Calculated properties

DFT (r2SCAN) predicts that ZnAgCu (P3m1) has a cell volume per atom of 14.3 Å^3/atom. DFT (PBEsol) gives Ag₃Au (No. 194) a density of states within about 0.4 eV of the Fermi energy of 0.287 states/eV per atom, an ω_max(Γ) of the simulation cell of 171.3 cm^-1 and a mixing energy relative to Au and Ag in the P63/mmc structure of -42.83 meV per atom. r²SCAN+SOC predicts that Tl₂Se (No. 164) has a cell volume per atom of 32.5 Å^3/atom. DFT (PBEsol) gives HfSn₂GeO₈ (No. 71) an effective mass of electrons of 0.26 m0. DFT (PBEsol) predicts that Ba₂LaRuO₆ (No. 148) (remark: not the ground state) has a largest local magnetic moment (spin contribution) of 1.666 μ_B. Experiment gives Ba2LaRuO6 (P-1) an ordered moment of 1.96 μB (powder, for Ru, neutron diffraction). PET-OMAD-S+D3(BJ) (machine-learned potential) predicts that Be2SeS (Imma) has a shear modulus (VRH average) of 31.98 GPa, a VRH Young's modulus of 75.46 GPa, an ω_max(Γ) of the simulation cell of 675.6 cm^-1, a ΔH_mix relative to BeSe (P4/nmm) and BeS (P4/nmm) of 3.296 meV per atom and a Poisson's ratio (Voigt–Reuss–Hill average) of 0.180. hybrid DFT (HSE06) predicts that In3AlPAs3 (R3m) (-3% uniaxial strain along [1-100]) has a cell volume per atom of 26.0 Å^3/atom. PET-MAD-S 1.6+D3(BJ) (machine-learned potential) predicts that SiP (No. 12) (uniaxially strained by -1.5% along [010]) has a lowest ω_opt(Γ) (< 0 if imaginary) of 95.79 cm^-1. r²SCAN+D3(BJ) gives YFAt₂ (No. 8) an ω_max(Γ) of the simulation cell of 274.7 cm^-1. hybrid DFT (HSE06) predicts that TiAuIn₂ (No. 123) has a density of states within about 0.2 eV of the Fermi energy of 0.462 states/eV per atom, an average vF of 5.269 10⁵ m/s, a shear modulus (VRH average) of 43.44 GPa, a VRH Young's modulus of 115.0 GPa, a C11 of 155.2 GPa and a C12 of 85.46 GPa. DFT (LDA) predicts that CsRbF2 (P4/mmm) has a cell volume per atom of 19.5 Å^3/atom. DFT (LDA) predicts that SiO₂ (No. 122) (uniaxially strained by +1% along [110]) has an average high-frequency dielectric constant of 2.225 and a n_avg (long-wavelength limit, mean over directions) of 1.492. As measured, unstrained SiO2 (amorphous) has an electronic permittivity of 2.1. As measured, unstrained SiO2 (quartz, P3121) has a refractive index of 1.55 (visible range). DFT (LDA) gives Cd₃Hg₃Se₂Te₂S₂ (No. 8) (remark: doubtful: it includes the strain energy of another functional's geometry) a formation enthalpy of -0.32 eV atom⁻¹. WC predicts that LaAu₄Sn (No. 191) has a calculated bandgap energy of 0.00 eV. DFT (PBEsol) predicts that WAu₅ (No. 155) has an electron-phonon resistivity at 300 K of 80.7 μΩ cm. MACE-MPA-0 (machine-learned potential) gives SnGe₇Si₄ (No. 1) (biaxially strained by -1.6% in the (001) plane) an E(ε) − E(0) of 5.818 meV per atom and a mean in-plane stress σ∥ (positive = tensile) of -2.569 GPa.